Calculated properties

Task: estimate the HSE06@PBE result for hexagonal tungsten(VI) oxide (P6/mmm, #191) (uniaxially strained by +0.5% along [11-20]).
Answer: calculated direct band gap 2.889 eV
Experiment gives unstrained WO3 (P21/c) a smallest direct gap of 3.5 eV (direct optical gap, photoelectrochemical).

Task: estimate the r2SCANh+SOC result for ThO2 (Fm-3m).
Answer: calculated direct band gap 5.886 eV
In the lab, it shows a band gap of 5.75 eV.

Q: What does LDA give for In3GaAl2P6 (P3m1)?
A: The calculated direct band gap is 0.678 eV.

Q: What does LDA give for SnCdS2 (Cm, #8) (fixed SnZnS2 cell)?
A: The calculated direct band gap is 0.926 eV.

Task: estimate the PBE0 result for TaVO5 (Cmcm, #63) (under 2 GPa pressure).
Answer: calculated direct band gap 3.252 eV

Q: What does HSEsol give for Zr4HfO10 (R-3m, #166) (+2% (0001) biaxial strain)?
A: The calculated direct band gap is 5.276 eV.

Task: estimate the HSEsol result for rutile titanium dioxide (-2% (001) biaxial strain).
Answer: calculated direct band gap 3.306 eV
In the lab, unstrained TiO2 (rutile, P42/mnm) shows a smallest direct gap of 3.2 eV.

Q: What does PBE0@PBE give for a sheet of LuInAsCl?
A: The calculated direct band gap is 3.543 eV.

Task: estimate the LDA result for In2GaP3 (Imm2, #44) (uniaxially strained by +0.75% along [100]).
Answer: calculated direct band gap 0.859 eV

Task: estimate the GGA-PBEsol result for PbGe3Se4 (Pm).
Answer: calculated direct band gap 0.831 eV

Task: estimate the HSE06@PBE result for tetragonal lanthanum oxyfluoride (uniaxially strained by -1.2% along [110]).
Answer: calculated direct band gap 7.221 eV

Task: estimate the AM05 result for ZrGeSi2O8 (C2/m) (at 6 GPa).
Answer: calculated direct band gap 3.003 eV

Task: estimate the HSE06@PBE result for fluorite cadmium fluoride (Fm-3m, #225) (-2.4% (001) biaxial strain).
Answer: calculated direct band gap 5.574 eV
As measured, unstrained CdF2 (Fm-3m) has a smallest direct gap of 8.4 eV.

Task: estimate the GGA-PBE result for MgS2 (R-3m, #166) (shear strain of +1.5% between the [0001] and [1-100] directions).
Answer: calculated direct band gap 1.088 eV

Task: estimate the r²SCAN result for ScIn2AlO6 (Cm, #8) (fixed ScGa2AlO6 cell).
Answer: calculated direct band gap 3.436 eV

Q: What does GGA-PBE give for Pb2HfTiO6 (P4/mmm)?
A: The calculated direct band gap is 1.670 eV.

Task: estimate the GGA-PBE result for Sr2LaNbO6 (Pmm2, #25) (+1.5% (001) biaxial strain).
Answer: calculated direct band gap 2.631 eV

Q: What does TPSS give for CuPt-ordered InAlP2 (-4.5% equibiaxial strain in (0001), other strain components zero)?
A: The calculated direct band gap is 1.799 eV.
As measured, In0.5Al0.5P (zincblende random alloy, F-43m) has a smallest direct gap of 2.6 eV (film, low-temperature optical absorption).

Task: estimate the SCAN result for In5YN6 (P31m).
Answer: calculated direct band gap 0.766 eV

Q: What does HSE06@PBE give for ZrHfO4 (I41/a, #88)?
A: The calculated direct band gap is 6.279 eV.

Task: estimate the GGA-PBEsol result for alpha-sodium aluminate (uniaxially strained by +1% along [1-100]).
Answer: calculated direct band gap 4.870 eV

Q: What does GGA-PBEsol give for a sheet of GST124 (under an in-plane biaxial strain of +2%)?
A: The calculated direct band gap is 0.442 eV.

Q: What does PBE0@PBE give for wurtzite MgS (P63mc)?
A: The calculated direct band gap is 5.191 eV.

Q: What does HSE06@PBE give for zirconium silicate (P21, #4)?
A: The calculated direct band gap is 6.822 eV.

Task: estimate the LAK result for CsAgO (I4/mmm, #139) (initial space group I-4m2).
Answer: calculated direct band gap 1.805 eV

Task: estimate the PBE0 result for Li2La2Si3O10 (I4/mmm).
Answer: calculated direct band gap 6.019 eV

Q: What does GGA-PBEsol give for BaBiO2Br (I4mm, #107) (uniaxially strained by +1% along [110])?
A: The calculated direct band gap is 2.203 eV.

Q: What does GW (G0W0@PBE) give for PbTiO3 (R3m)?
A: The calculated direct band gap is 3.751 eV.

Task: estimate the HSE06 result for In2AlP3 (P3m1, #156).
Answer: calculated direct band gap 1.823 eV

Task: estimate the HSE06 result for aluminum niobate (P-4m2, #115) (under 12 GPa pressure).
Answer: calculated direct band gap 3.825 eV

Q: What does PBE+D4 give for copper(I) tetrachloroaluminate (P2/m, #10) (uniaxially strained by -1.2% along [100])?
A: The calculated direct band gap is 1.596 eV.
Experiment gives unstrained CuAlCl4 (P-42c) an optical gap of 4.3 eV (powder, diffuse reflectance edge).

Q: What does GGA-PBE give for MgLu2S4 thiospinel?
A: The calculated direct band gap is 1.945 eV.